Simulation summary

Crystal; Symmetry; System; Functional; Volume per atom [Å³/atom]; measured
Li4AuCu3; Pmm2; -; r2SCAN meta-GGA; 14.0; -
Hg₃ZrSe₂Br₆; P2₁/c; -; r2SCAN meta-GGA; 31.2; volume 29.88 Å³/atom (diffraction)
Ti₄MoCo₃; P4/mmm; -; EAM (force field); 14.9; -
β-quartz SiO₂; -; -; BKS (force field); 13.8; volume 13.23 Å³/atom (diffraction)
Os₄IrCoSi₂; P4̄m2; -; PET-OMat-S (machine-learned potential); 13.4; -
C8H6Se2; P21/c; -; PET-OMat-S+D3(BJ) (machine-learned potential); 11.9; -
Sr₃Cr₂O₈; R3̄m; -; GGA-PBEsol; 13.6; volume 13.89 Å³/atom (diffraction)
Na₂TaBr₆; Fm3̄m; -; GGA-PBEsol; 29.3; -
Cd3Zn2Te5; R3m; -; r2SCAN meta-GGA; 32.5; -
Cs₂PbTe₂; Ibam; (001) in-plane biaxial strain of -2.4%; PET-MAD-S 1.6 (machine-learned potential); 49.4; -
Zr4Cu4Si3Ge; Pm; -; PET-OMat-S (machine-learned potential); 15.7; -
Pd2Cu3Ni2; R3m; -; r2SCAN meta-GGA; 12.4; -
C₁₈H₈B₂N₄O₄; P1̄; -; r2SCAN+rVV10; 10.9; volume 11.64 Å³/atom (173 K, diffraction)
Hg₂Cd₄S₃Se₃; P3m1; at 3 GPa; r2SCAN meta-GGA; 26.1; -
Ta₂Co₇; C2/m; -; r2SCAN meta-GGA; 12.1; -
LaNiSb; P6₃/mmc; (101̄0) in-plane biaxial strain of +2.4%; PET-OMat-S (machine-learned potential); 24.4; -
ordered CdSe₀.₇₅Te₀.₂₅; Cm; -; Stillinger-Weber (force field); 29.2; -
Cr3B4; Immm; at 12 GPa; GGA-PBEsol; 7.5; Cr3B4 (Immm) at ambient pressure: volume 8.20 Å³/atom (diffraction)
CaPS3; R-3; +1.5% uniaxial strain along [1-100]; PET-OMat-S+D3(BJ) (machine-learned potential); 22.9; -
CsScZnF6; P312; -; optB88-vdW; 18.0; -
infinite-layer SrCuO2; P4/mmm; -3.6% biaxial strain in the (100) plane; HSE06 hybrid DFT; 12.6; -
PtCo₂NiGe₄; Pm; -; r2SCAN+rVV10; 13.8; -
ordered MgSi₀.₅Ge₀.₅PAs; P1; P1 configuration, 58% heteroatomic pairs; r2SCAN meta-GGA; 22.6; -
MgIn₂Te₄; I422; at 4 GPa; TM; 28.2; -